NaH4AsO5 [No. 11], N at the O position (next to 1 As and 3 H), 10% N by PBEsol -> net spin moment of the cell 1 μB, largest spin moment on one atom 0.461 μB
CrGa2Sb2 [Ibam], (010) surface, 11.7 Å film by PBEsol -> mean distance to the nearest neighbour 2.640 Å, distance between the film's outermost nuclei 9.602 Å, shortest distance between two atoms 2.585 Å
D024 TiPt3 [P63/mmc], Au substituting for Pt (site 1 of 2), 2.78% Au by r²SCAN -> lattice constant a 5.553 Å, lattice constant c 9.062 Å, mean distance from the doped site to its 12 nearest neighbours 2.802 Å, change in volume per atom 0.306 %
MgPb3S3Se [Cm], (010) surface, 10.2 Å film by r2SCAN+rVV10 -> electron affinity 3.88 eV
Ta2Nb5 [No. 166], (0001) surface plane, 13.3 Å film by HSE06 -> work function 3.86 eV
InGa4P5 [R3m], (11-20) surface, 5.9 Å film by HSE06 -> theoretical band gap 1.04 eV
PdGeS3 [No. 36], two-dimensional structure, 3 layers by rev-vdW-DF2 -> cleavage energy 0.28 J/m2
Ca4Pt4SiGe3 [No. 146] by PBEsol -> density of states within about 0.4 eV of the Fermi level 0.309 states/eV per atom, shear modulus (Hill average) 11.47 GPa, Young's modulus (Hill average) 32.89 GPa, highest zone-centre vibration of the computed cell 420.2 cm⁻¹, energy of mixing from CaPtSi and CaPtGe in the P213 structure -2.645 meV/atom, Poisson's ratio (Hill average) 0.433
Cd3SnSe4 [No. 121], (100) surface plane, 9.4 Å film by r²SCAN -> ionization potential 5.42 eV
Hf6NS [P-31c] by r2SCAN+D3(BJ)+SOC -> density of states within about 0.4 eV of the Fermi level 0.474 states/eV per atom
Nb5V2CN6 [No. 156] by HSE06 -> density of states within about 0.4 eV of the Fermi level 0.201 states/eV per atom
lead(IV) oxide (PbO2) [No. 58], (100) surface plane, 12.5 Å film by SCAN+rVV10 (remark: doubtful: it includes the strain energy of another functional's geometry) -> surface energy 1.08 J/m2
PuIr2 [Fd-3m] by PBEsol -> lattice constant a 7.478 Å [measured: a = 7.531 Å (cubic Laves phase (MgCu2 type))]
Y4CoPd [No. 15], (010) surface plane, 13.1 Å film by MACE-MPA-0 (machine-learned potential) -> surface energy 0.62 J/m2
Sc2SbTe [P63/mmc], (11-20) surface, 8.2 Å film by HSE06 -> density of states within about 0.2 eV of the Fermi level 0.540 states/eV per atom
Ta2Pt9In [No. 123], neutral Ta-on-Pt antisite defect (site 4 of 4), 24-atom cell by r2SCAN+SOC -> density of states within about 0.4 eV of the Fermi level 0.467 states/eV per atom
Cd4S3Se [No. 6] by HSE06 -> lattice constant a 6.853 Å, lattice constant b 4.212 Å, lattice constant c 7.299 Å
Li8Rh4AlGa3 [No. 215], Hg at the Ga position, 1 in 6 by MS-PBEl (remark: doubtful: it includes the strain energy of another functional's geometry) -> substitution energy 0.90 eV
MoMnAs [No. 216], (110) surface plane, 7.9 Å film by PBEsol+DMFT -> largest lasting moment of a d shell in the paramagnet 1.167 μB, largest instantaneous moment of a d shell 2.302 μB, mass enhancement of the quasiparticles 1.840
HgGa4Sb4Te [R3m] by r²SCAN (remark: doubtful: the gap is so narrow that the bands may be crossed or inverted) -> theoretical band gap 0.13 eV
YNiAl2 [No. 63] by r²SCAN -> theoretical band gap 0.00 eV
Au3Ag [No. 187], (11-20) surface plane, 8.6 Å film by MS0 (remark: doubtful: it includes the strain energy of another functional's geometry) -> surface energy 1.01 J/m2
TiMo2SiC4 [P3m1], neutral Ti vacancy, 32-atom cell by HSE06 -> density of states within about 0.4 eV of the Fermi level 0.223 states/eV per atom
PtAgCuAl9 [No. 99], neutral Al-on-Pt antisite defect, 48-atom cell by r2SCAN+SOC -> density of states within about 0.4 eV of the Fermi level 0.280 states/eV per atom
Au3Zn5Cu3 [Cm] by r²SCAN -> volume 14.1 Å³/atom
Ba2PbF6 [No. 71] by LDA -> hole mass (harmonic mean over directions) 3.123 m_e
La2BiTe [No. 141], (001) surface plane, 9.7 Å film by PBEsol -> surface energy 0.50 J/m2
FeCu4S4 [No. 121], Mn at the Fe position, 1 in 4 by PBEsol+DMFT -> largest lasting moment of a d shell in the paramagnet 3.620 μB, largest instantaneous moment of a d shell 3.807 μB
strontium monotelluride (SrTe) [No. 194] by GW (G0W0@r2SCAN) -> theoretical smallest direct gap 3.429 eV [measured: SrTe (Fm-3m): smallest direct gap 3.6 eV (optical spectroscopy)]
GdBiSO2 [No. 8] by r²SCAN -> magnetic moment 1.40 μB/atom
Mo2RhCo5 [Amm2] by PBEsol -> lattice constant a 4.083 Å, lattice constant b 5.151 Å, lattice constant c 8.826 Å
BaIn2Te4 [P4/nbm], (101) surface, 10.9 Å film by LDA -> electron affinity 4.29 eV